With HSE06@PBE, we obtain for the (010) surface of monoclinic ordered Hf₀.₅Zr₀.₅O₂ (space group Pc) (film 10.0 angstroms in thickness) a calculated band gap of 5.33 eV.

Calculations on LiH (space group Fm-3m) with DFT (PBE) yield a mean atomic volume of 8.0 Å3/atom. Experimentally, LiH (Fm-3m) has a volume of 8.45 Å³/atom (diffraction).